{"compound": "AlB2 (aluminum diboride)", "space_group": "P6/mmm, no. 191", "method": "r2SCAN", "average volume per atom [A^3/atom]": 8.4}
{"compound": "In3SbTe2 (IST)", "space_group": "P-3m1, no. 164", "method": "r²SCAN+rVV10", "average volume per atom [A^3/atom]": 29.0}
{"compound": "CsSbO(OH)4", "space_group": "I-4, no. 82", "method": "HSE06", "average volume per atom [A^3/atom]": 12.1}
{"compound": "RbClO4 (rubidium perchlorate)", "space_group": "I4_1/amd, no. 141", "method": "r2SCAN", "average volume per atom [A^3/atom]": 16.3, "experiment": "RbClO4 (Pnma): volume = 16.82 Å³/atom (diffraction)"}
{"compound": "Al8C3N4", "space_group": "R-3m", "method": "r2SCAN", "average volume per atom [A^3/atom]": 11.0, "experiment": "volume = 10.93 Å³/atom (diffraction)"}
{"compound": "LiAu3", "space_group": "P6_3/mmc, no. 194", "method": "r2SCAN", "average volume per atom [A^3/atom]": 16.4, "experiment": "LiAu3 (Pm-3m): volume = 15.68 Å³/atom (diffraction)"}
{"compound": "Be2BP5O16", "space_group": "P2, no. 3", "method": "r²SCAN+rVV10", "average volume per atom [A^3/atom]": 11.4}
{"compound": "CaLuRuH6", "space_group": "F-43m", "method": "r2SCAN", "average volume per atom [A^3/atom]": 9.6}
{"compound": "La5Mg", "space_group": "Cmmm, no. 65", "method": "PBEsol", "average volume per atom [A^3/atom]": 32.2}
{"compound": "Cs2Ni3S4", "space_group": "Fmmm, no. 69", "method": "r2SCAN", "average volume per atom [A^3/atom]": 24.6}
{"compound": "CaHBr", "space_group": "P4/nmm", "method": "r2SCAN", "average volume per atom [A^3/atom]": 20.2, "experiment": "volume = 19.62 Å³/atom (diffraction)"}
{"compound": "LiLa4Y", "space_group": "P6_3/mmc, no. 194", "method": "r2SCAN", "average volume per atom [A^3/atom]": 35.5}